First-principles data

* MoTe₄Ti (space group P4/mmm), +1.5% equibiaxial strain in (001), other strain components zero: DFT (PBEsol) avg. NN distance rNN 2.915 Å, smallest first-neighbour distance of titanium 2.942 Å, longest center-to-vertex distance in the Ti coordination polyhedron 2.942 Å
* LiCdPO4 (space group Pnma): DFT (PBEsol) ΔEf -2.1 eV per atom
* Mg₅S₆Zn (space group R3): DFT (PBE) mass per unit volume 2.321 g/cc, avg. NN distance rNN 2.421 Å, length of lattice vector a 6.961 Å, unit-cell edge length c 19.40 Å, ⟨d⟩ from the S site to its 4 NNs 2.450 Å
* ScIn2GaO6 (space group R3), +2% uniaxial strain along [1-100], other dimensions held: DFT (PBEsol) (remark: doubtful) mh* (harmonic average over directions) 1.973 m_0
* tetragonal O₃PbTi, under biaxial strain of -1.5% in the (100) plane: DFT (PBEsol) (remark: without LO-TO splitting) highest phonon wavenumber at q = 0 (without LO–TO splitting) 643 cm-1; vs expt.: unstrained O3PbTi (tetragonal perovskite, P4mm): highest zone-centre phonon = 626.8 cm⁻¹ (ceramic, 300 K, unpolarised Raman)
* Hf₂O₆SnSr (space group Pmm2): DFT (PBE) bulk elastic modulus 126 GPa
* TaNbO5 (space group P2/m), -0.5% biaxial strain in the (100) plane: DFT (PBEsol) length of lattice vector a 5.679 Å, lattice parameter b 3.541 Å, unit-cell edge length c 11.92 Å, mass per unit volume 4.901 g/cc, avg. NN distance rNN 1.856 Å, smallest first-neighbour distance of tantalum 1.817 Å
* ScB5N6 (space group P-6m2), on the lattice of AlB5N6: r²SCAN+D3(BJ) avg. NN distance rNN 1.521 Å, ⟨d⟩ from the Sc site to its 3 NNs 1.521 Å
* N₂RuW (space group Cc): PET-OMat-S (machine-learned potential) mean atomic volume 11 Å3/atom
* Al₂NiRu (space group P4/mmm), under biaxial strain of -2% in the (001) plane: DFT (PBEsol) length of lattice vector a 2.912 Å, unit-cell edge length c 5.769 Å, mass per unit volume 7.255 g/cc, avg. NN distance rNN 2.510 Å, smallest first-neighbour distance of ruthenium 2.523 Å, longest center-to-vertex distance in the Ru coordination polyhedron 2.912 Å
* C₆GeSi₅ (space group P3m1): GFN1-xTB (tight binding) computed Eg^dir 3.100 eV
* NbO₆RuSr₂ (space group I4/m), under biaxial strain of +0.75% in the (001) plane: PBEsol+D3(BJ)-ATM near-Fermi-level density of states (DOS, window half-width ≈ 0.2 eV) 0.333 states/eV per atom, spin polarization ratio near the Fermi energy -69.80 %, largest atomic spin magnetic moment 0.565 μ_B, E_strain 1.626 meV atom⁻¹, average in-plane stress (σxx + σyy)/2 (tensile > 0) 2.723 GPa
* AuGaSe₂ (space group P3m1): DFT (r2SCAN) near-Fermi-level density of states (DOS, window half-width ≈ 0.2 eV) 0.285 states/eV per atom, average vF 2.605 10⁵ m/s
* L10 NiFe (space group P4/mmm), started as Cmmm: PET-OMat-S (machine-learned potential) mean atomic volume 11 Å3/atom; vs expt.: volume = 11.49 Å³/atom (diffraction)
* half-Heusler ErNiSb (space group F-43m): DFT (PBEsol) total magnetic moment per atom 0.9 μB/atom
* BaHf₃O₆ (space group P4/mmm): DFT (PBEsol) (remark: doubtful: the cells may be in different spin or electronic states, so their differences needn't come from the stated change) near-Fermi-level density of states (DOS, window half-width ≈ 0.2 eV) 0.499 states/eV per atom